| Crystal | Space group | Case | Method | Remark | Result | expt. |
|---|---|---|---|---|---|---|
| wurtzite InN | P63mc | - | r2SCAN | - | E_form -0.10 eV atom⁻¹ | formation enthalpy = -21 kJ/mol, or -0.109 eV/atom (wurtzite, 298 K) |
| intermetallic Hf4Ru5In | R-3m, #166 | (0001) surface | r2SCAN | - | surface formation energy 2.31 J/m² | - |
| InGa2AlO6 | Cm | - | HSE06 | - | computed direct band gap 4.11 eV; bandgap calculated with spin–orbit coupling (SOC) 4.02 eV | - |
| CdPb2TeO6 | C2/c, #15 | - | r²SCAN+rVV10 | - | E_form -1.34 eV atom⁻¹ | - |
| InAlO3 | P63/mmc | - | r²SCAN+rVV10 | - | computed E_g 3.04 eV | - |
| intermetallic Sr2Ag6In | Cmcm, #63 | neutral strontium monovacancy (V_Sr) | r2SCAN | - | net magnetic moment of the vacancy supercell relative to the pristine supercell 0.00 Bohr magnetons | - |
| intermetallic Tb2Ni2Zn | Immm, #71 | (001) surface, NSP calculation | PBEsol | - | work function φ 2.65 eV | - |
| strontium lanthanum aluminum oxide (SrLaAlO4) | P212121, #19 | - | a learned potential, harmonic, on a structure that the potential relaxed and DFT didn't | - | lowest Γ-point optical phonon frequency from a machine-learned potential (negative if imaginary) -45 1/cm; maximum phonon frequency at Γ from a machine-learned interatomic potential (no NAC) 828 1/cm; MLIP-predicted frequency of the softest cell-doubling mode (negative for an unstable mode) 17 1/cm; wavenumber of the largest imaginary mode from a machine-learned force field (written as negative, 0 if absent) -45 1/cm; highest phonon frequency from a machine-learned interatomic potential 842 1/cm | - |
| intermetallic TiPt2Cu | P4/mmm, #123 | - | r2SCAN | - | E_form -0.68 eV atom⁻¹ | - |
| lanthanum hafnium selenide (La2HfSe5) | Pnma, #62 | - | HSE06 with spin-orbit coupling where it matters, averaged at 300 K, over all directions | - | average effective mass of holes with the HSE06 hybrid functional 0.47 mₑ | - |
| copper vanadium oxide (CuV3O8) | C2/m, #12 | - | HSE06 | - | computed E_g 2.24 eV | - |
| Ba3W2O9 | R-3c | - | r2SCAN | - | density 7.36 g/cm³; E_compound − E_competing phases 0 meV atom⁻¹; cohesive energy 6.32 eV atom⁻¹ | - |
| ordered Mg0.75Zn0.25Te | P-43m, #215 | - | r2SCAN | - | shear modulus G 16 GPa; Young's modulus of elasticity 41 GPa | - |
| magnesium tungsten oxide (MgWO4) | Cmmm, #65 | - | r2SCAN | - | computed direct band gap 1.64 eV | MgWO4 (P2/c): optical gap = 4.17 eV (at an unstated temperature, by ultraviolet–visible spectroscopy, on a sample made by solid-state reaction) |
| Ba2MgB2O6 | R-3m, #166 | - | HSE06 | - | computed direct band gap 6.61 eV | - |
| intermetallic Pd2In | Pnma, #62 | (100) surface | r2SCAN | - | surface formation energy 1.27 J/m² | - |
| gadolinium tungsten oxide (Gd2W2O9) | P21/c, #14 | - | r²SCAN+U | the magnetic order is undecided | highest magnetic moment on any atom 6.87 Bohr magnetons; μ_0M_s 0.00 T; E(lowest non-FM order) − E(FM) -1 meV per magnetic atom | - |
| Cd2OTe | I-42d | (102) surface | r2SCAN | - | surface formation energy 0.39 J/m² | - |
| ScPd2Au | Pmmn | (001) surface | r²SCAN+rVV10 | - | surface formation energy 1.67 J/m² | - |
| lanthanum oxide (La2O) | P4/mmm, #123 | - | r2SCAN | - | net spin moment 0.00 μB/atom | - |
| LiRhSi | P4/nmm | (001) surface | r2SCAN | - | adsorption energy E_ads of H at the r2SCAN level -0.39 eV; CH3 adsorption energy (r2SCAN) 0.07 eV; E_ads(H) − E_ads(CH3) (r²SCAN) -0.47 eV | - |
| Ta2Mo3Si | P63/mmc | (10-10) surface, slab: large | RPBE | - | DFT-RPBE adsorption energy E_ads of H -0.83 eV; DFT-RPBE adsorption energy E_ads of N -2.09 eV; DFT-RPBE ΔΔE_ads(H − N) 1.256 eV | - |
| InZn2PN4 | Pmn21, #31 | - | r2SCAN | - | electron band mass 0.28 mₑ | - |
| LaPd2In | P63/mmc | (10-13) surface | the study of adsorption in HSE06 (starting from r²SCAN's structures) | - | HSE06-calculated hydrogen adsorption energy ΔE_H -0.53 eV; HSE06-calculated sulfur adsorption energy ΔE_S -2.478 eV; HSE06 adsorption energy of H relative to that of S 1.95 eV | - |